[SevenNet-l3i5 (machine-learned potential)] RbO3 in I4/mcm, #140: mean atomic volume = 20 Å3/atom
[GGA-PBE] ordered In0.5Ga0.5P0.5Sb0.5 in P3m1, #156, under biaxial strain of -2.4% in the (0001) plane: min. optical phonon freq. at Γ (imag. as negative) = 44.19 cm-1
[r²SCAN] MgGeO3 in R32, #155, under biaxial strain of -1.6% in the (11-20) plane: mean atomic volume = 9 Å3/atom [measured: unstrained MgGeO3 (C2/c): volume 10.88 Å³/atom (293 K, diffraction)]
[WC] Ba2ZrSnO6 in P4/mmm, #123 (remark: doubtful): hole effective mass (harmonic mean over directions) = 1.137 m0
[WC] MoTe2, two-dimensional structure: work function φ = 4.5 eV
[GGA-PBE] ScCu2InO4 in P-3m1, #164, under uniaxial strain of -2% in the [1-100] direction: strain energy = 2.669 meV atom⁻¹, uniaxial stress (tension positive) = -2.942 GPa
[GGA-PBEsol] InCo3BiS2 in R-3m, #166: mean atomic volume = 16 Å3/atom
[GGA-PBEsol] rock-salt SiC in Fm-3m, +2.4% uniaxial strain along [111] (remark: without LO-TO splitting): highest phonon wavenumber at q = 0 (without LO–TO splitting) = 413 cm-1 [measured: unstrained SiC (3-layer polytype, F-43m): highest zone-centre phonon 795 cm⁻¹ (Raman)]